Simulation summary

According to revTPSS, IrAl2 (P4/mmm) (+0.5% uniaxial strain along [110]) has an average DOS within approximately ±0.2 eV of the Fermi level of 0.331 states/eV per atom and a Fermi velocity averaged over the Fermi surface of 8.292 10⁵ m/s.
At the GGA-PBE level, FeGeSi (Ima2) (+5.4% shear strain between [001] and [100]) shows a calculated energy band gap of 0.00 eV.
According to GGA-PBE, Ni4In7Sb (R3m) (+1.2% biaxial strain in the (0001) plane) has an a of 4.453 Å, a lattice parameter c of 43.04 Å, a crystallographic density D_x of 7.820 g/cm^3, a nearest-neighbor distance averaged over all atoms of 2.673 Å, a smallest first-neighbour distance of antimony of 2.628 Å and a maximum distance from Sb to its first-shell neighbors of 2.702 Å.
According to GGA-PBEsol, Sc3InN4 (Pm-3m) has a VRH Poisson's ratio of 0.217, a longitudinal acoustic velocity (polycrystalline average) of 8.528 km/s, a polycrystalline shear wave velocity of 5.129 km/s and a Debye temperature from elastic wave velocities of 745.7 K.
According to DFT-LDA, SrNbSbS6 (P312) (+3% uniaxial strain along [0001], other dimensions held) has an E(ε) − E(0) of 2.816 meV/atom and an axial stress under uniaxial loading (tensile positive) of 1.213 GPa.
At the GGA-PBE level, WO3 (Cmcm) (+2.4% biaxial strain in the (010) plane) shows an electron effective mass of 0.36 m_e. In the lab, unstrained WO3 (P21/c) shows an electron mass of 0.9 m_e (298 K, approximate value).
According to GW (G0W0 from PBE), PbSi3C4 (Pmm2) has a calculated energy band gap of 1.28 eV.
At the GGA-PBEsol level, ScAlO3 (R3c) (at 2.5 GPa) (remark: without LO-TO splitting) shows a highest optical phonon frequency at Γ of 712 cm^-1.
At the GGA-PBEsol level, ScNiAs (F-43m) (remark: without LO-TO splitting) shows a highest optical phonon frequency at Γ of 271 cm^-1.
At the GGA-PBE level, Ti2SnO6 (C222) (remark: without LO-TO splitting) shows a highest optical phonon frequency at Γ of 937 cm^-1.
At the GGA-PBE level, Pd3VCrBi4 (P63/mmc) shows an a of 8.934 Å and a lattice parameter c of 5.583 Å.
At the MACE-MPA-0 (machine-learned potential) level, In2GaAlSe6 (Cm) shows an atomic volume of 25.4 A^3/atom.
At the PET-MAD-S 1.6 (machine-learned potential) level, GaY5N6 (Cm) shows a formation energy of -1.59 eV/atom.
According to PET-OMAD-S (machine-learned potential), zincblende InP (F-43m) has an arithmetic mean of the Voigt and Reuss shear moduli of 31.61 GPa, an isotropic Young's modulus in the Voigt–Reuss–Hill (VRH) scheme of 81.32 GPa, a C11 of 90.39 GPa, a C12 of 49.95 GPa, a C44 of 42.64 GPa and a VRH Poisson's ratio of 0.286. As measured, it has a shear modulus of 33 GPa, a Young's modulus of 86 GPa, a C11 of 101.1 GPa, a C12 of 57.6 GPa (cubic ZnS structure), a C44 of 46 GPa (cubic ZnS structure) and a Poisson's ratio of 0.36.
At the r²SCAN level, Ag2In2IClBr2 (P4mm) shows a calculated lowest direct band-gap energy E_dir of 2.033 eV.
According to DFT-LDA, MoFeB (Fmmm) (+3% biaxial strain in the (001) plane) has a magnetic moment of 0.00 μB/atom.